According to DFT-r2SCAN, the (111) face of A15 Mo3Ir has a work function φ of 4.3 eV.

At the DFT-r2SCAN level, the (001) face of ScHfSi2 (P21/m, monoclinic) shows a work function φ of 3.6 eV.

According to DFT-r2SCAN, the (116) face of Hf2Zn (I4/mmm, tetragonal) has a work function φ of 3.6 eV.

According to DFT-r2SCAN, the (102) surface of MnIn3 (P42/mnm) has a work function φ of 4.0 eV.

At the DFT-r2SCAN level, the (041) face of NaRhPb2 (Cmcm, orthorhombic) shows a work function φ of 2.8 eV.

According to DFT-r2SCAN, the (110) face of Ti6PtIn (Pm-3, cubic) has a work function φ of 3.3 eV.

According to DFT-r2SCAN, the (001) surface of CuAuSn (I4/mmm) has a work function φ of 4.6 eV.

At the DFT-r2SCAN level, the (210) face of beta-MnNi shows a work function φ of 4.2 eV.

At the DFT-r2SCAN level, the (210) face of cubic BaMoO3 shows a work function φ of 2.4 eV.

According to DFT-r2SCAN, the (111) face of NiSn2 (Fm-3m, cubic) (non-spin-polarized) has a work function φ of 4.3 eV.

According to DFT-r2SCAN, the (10-10) face of Mn2AlC (P63/mmc, hexagonal) has a work function φ of 4.4 eV.

According to DFT-r2SCAN, the (010) face of CaCo2Ga3 (Cmcm, orthorhombic) has a work function φ of 3.9 eV.

According to DFT-r2SCAN, the (012) face of Y4Ni2Zn3 (P2/m, monoclinic) (non-spin-polarized) has a work function φ of 3.4 eV.

According to DFT-r2SCAN, the (114) surface of Sc3Ni3Ga (Cmcm) (no spin) has a work function φ of 3.8 eV.

According to DFT-r2SCAN, the (131) face of Ta3Nb2B6 (Cmmm, orthorhombic) has a work function φ of 4.3 eV.

At the DFT-r2SCAN level, the (010) face of V2RuB2 (Cmmm, orthorhombic) shows a work function φ of 3.7 eV.

According to DFT-r2SCAN, the (20-1) face of Sc2Zr (C2/m, monoclinic) has a work function φ of 3.9 eV.

According to DFT-r2SCAN, the (310) face of A15 Ta3Sn has a work function φ of 4.1 eV.

At the DFT-r2SCAN level, the (113) surface of Sc3PtGe3 (C2/m) shows a work function φ of 4.2 eV.

According to DFT-r2SCAN, the (310) surface of Ti3Si2 (P4/mbm) has a work function φ of 4.1 eV.

At the DFT-r2SCAN level, the (001) face of Hf3V2Ga6 (Pmmn, orthorhombic) shows a work function φ of 4.2 eV.

At the DFT-r2SCAN level, the (201) surface of L10 MnGa (P4/mmm) shows a work function φ of 4.3 eV.

According to DFT-r2SCAN, the (010) face of TaAlB (Cmcm, orthorhombic) has a work function φ of 3.1 eV.

According to DFT-r2SCAN, the (11-1) face of Sc5O6 (C2/m, monoclinic) has a work function φ of 3.0 eV.

At the DFT-r2SCAN level, the (010) face of Ti2MoC2 (C2/m, monoclinic) shows a work function φ of 3.9 eV.

According to DFT-r2SCAN, the (111) face of Fe10AlB3 (Fm-3m, cubic) has a work function φ of 4.1 eV.

At the DFT-r2SCAN level, the (11-20) face of ThFeCo4 (P-6m2, hexagonal) shows a work function φ of 3.9 eV.

According to DFT-r2SCAN, the (112) face of Mn6RhPt (P4/mmm, tetragonal) has a work function φ of 4.6 eV.

At the DFT-r2SCAN level, the (100) surface of LaNiIn4 (Cmcm) (no spin) shows a work function φ of 4.0 eV.

According to DFT-r2SCAN, the (131) face of YCu4Al (Cmmm, orthorhombic) has a work function φ of 4.0 eV.

At the DFT-r2SCAN level, the (301) face of Ti2Ta2NbC5 (C2/m, monoclinic) shows a work function φ of 3.6 eV.

In the lab, CaFe2As2 (122-type iron arsenide, I4/mmm) shows a work function of 2.7 eV ((001) face, photoemission spectroscopy). At the DFT-r2SCAN level, the (103) face of CaFe2As2 (I4/mmm, tetragonal) shows a work function φ of 4.0 eV.